DFT results

According to PBEsol, a neutral O monovacancy (next to 1 Nb and 1 Ti) in tetragonal Sr2TiNbO6 [P4/mmm] (30-atom cell, from the pure elements) has a formation energy of 6.4 eV.

According to PBEsol, an Al atom occupying a Zn lattice site (site 5 of 6) in trigonal Zn6S4SeTe [P3m1] (4.17% Al) has a lattice parameter a of 3.918 Å, a cell parameter along the c axis of 19.11 Å, a doped-site bond distance d_avg, averaged over the 4 nearest neighbours of 2.349 Å and a relative variation of the volume per atom of 0.643 %.

At the SevenNet-0 (machine-learned potential) level, a 2D sheet of monoclinic GdYBr6 [C2] (1 layer) (remark: doubtful: it includes the strain energy of another functional's geometry) shows a heat of formation of -2.1 eV atom⁻¹.

At the PBE level, a 2D sheet of monoclinic ZrTiS2Se2 [Pm] (1 layer) (remark: doubtful) shows a mean density of states in a window of roughly ±0.2 eV centred on E_F of 0.124 states/eV per atom.

At the PET-MAD-S 1.6 (machine-learned potential) level, monoclinic SiSn(0 1 0) surface [Cm] (4.2 Å film, hydrogen-capped) shows a γ (relative to bulk and molecular H2) of 0.358 J m⁻².

At the PBE level, NiAg [P-6m2] (remark: doubtful) shows a magnetic moment of 0.1 Bohr magnetons per atom.

According to LDA, monoclinic Li4Mg(1 0 0) surface [C2/m] (20.5 Å film) has a workfunction of 2.9 eV.

At the PBEsol level, a (100) slab of ruthenium monophosphide (about 8 Å thick, with Sb for the outermost P) shows a workfunction of 4.4 eV.

At the PBE+D3(BJ) level, a sheet of Sb2O2BrI [P4mm] (2 layers) shows an electron band mass of 0.22 m₀.

At the vdW-DF-cx level, a 2D sheet of rhombohedral SnBiSbTe4 [R3m] (1 layer) (remark: doubtful) shows a CBM depth below vacuum of 4.2 eV.

At the PBEsol+D3(BJ) level, cubic gallium(III) arsenide shows a theoretical energy band gap of 0.3 eV. Experimentally, it has a band gap of 1.43 eV (sphalerite, at Γ).

According to PET-OMAD-S+D3(BJ) (machine-learned potential), rhombohedral phosphorus(III) iodide [R-3] has a bulk elastic modulus of 22 GPa.

According to PBEsol, a neutral Sn antisite on the Si site (site 1 of 2) in trigonal SnSi2Ge3 [P3m1] (24-atom cell, from the pure elements) has a formation energy of 0.0 eV.

According to r2SCAN, tetragonal Ba3Ge2 [P43212] (remark: doubtful: it includes the strain energy of another functional's geometry) has a heat of formation of -0.7 eV atom⁻¹.

At the PBEsol level, orthorhombic Sn2CGe(1 0 0) surface [Pmn21] (7.8 Å film) shows a surface formation energy of 0.9 J m⁻².

At the PBEsol level, tetragonal NbW4(1 1 0) surface [I4/mmm] (6.7 Å film) shows a mean density of states in a window of roughly ±0.2 eV centred on E_F of 0.970 states/eV per atom.

At the PBEsol level, a (100) slab of titanium monosilicide (about 10 Å thick) shows a workfunction of 3.1 eV.

At the WC level, a Bi atom occupying a Ge lattice site (site 1 of 5) in monoclinic Ge5SiN8 [Pm] (1 in 10) shows a theoretical widest band gap in the vicinity of the Fermi level of 0.799 eV and a theoretical energy of the lowest unoccupied state relative to the highest occupied state of 0.000 eV.

According to HSEsol, tetragonal sodium lanthanum oxide(1 1 0) surface [I41/amd] (10.2 Å film) has a theoretical min. direct gap of 3.116 eV.

According to revPBE+D3, the (10-10) surface of layered hexagonal AlN [P63/mmc] (5.7 Å film) has a theoretical energy band gap of 1.9 eV. Experimentally, bulk AlN (phase not stated) has a band gap of 6.2 eV (298 K, second group's measurement, ±0.1 eV, optical absorption).

According to r2SCAN+rVV10, m-zirconium oxide(0 1 0) surface (7.8 Å film) has an ionisation energy of 3.8 eV.

According to PW91, Hf4C3N [Pm-3m] has a mean density of states in a window of roughly ±0.4 eV centred on E_F of 0.174 states/eV per atom.

According to PET-OMat-S (machine-learned potential), the (110) surface of HfTiGe2Si2 [F222] (6.5 Å film) has a surface formation energy of 1.4 J m⁻².

According to LDA, rhombohedral In5As4Sb(11-20) surface [R3m] (4.4 Å film) (remark: doubtful: it includes the strain energy of another functional's geometry) has a surface formation energy of 0.5 J m⁻².

At the PBEsol level, half-Heusler ZrPdSn(1 1 0) surface (4.5 Å film) (remark: doubtful: the gap is so narrow that the bands may be crossed or inverted) shows a theoretical min. direct gap of 0.409 eV.

At the optB88-vdW level, a Ni atom occupying a Ru lattice site (next to 1 Pt and 11 Ru) in orthorhombic Ru5Pt [Pmmn] (10% Ni) shows a mean density of states in a window of roughly ±0.4 eV centred on E_F of 1.056 states/eV per atom.

At the PBEsol level, a sheet of Hf3Se5Te [Cm] (2 layers) (remark: doubtful) shows a mean density of states in a window of roughly ±0.2 eV centred on E_F of 0.081 states/eV per atom.

According to LDA, a (010) film of NbMn (about 11 Å thick ({110} on the underlying cubic axes)) has a magnetic moment of 0.4 Bohr magnetons per atom.

At the HSE06 level, SnZnSe2 [R3m] (remark: doubtful: the step to a band edge, which was taken from another method's bands, may not hold here) shows a theoretical energy band gap of 0.7 eV.

At the PBEsol level, orthorhombic molybdenum hemicarbide(0 0 1) surface (7.8 Å film) shows a workfunction of 3.7 eV. Experimentally, Mo2C (phase not stated) has a work function of 4.74 eV.

According to MACE-MPA-0 (machine-learned potential), Rb2KCrF6 [Fm-3m] has an average volume per atom of 19 A^3/atom. As measured, it has a volume of 17.14 Å³/atom (diffraction).

According to PBE, orthorhombic TaW [Cmmm] has a heat of formation of -0.1 eV atom⁻¹.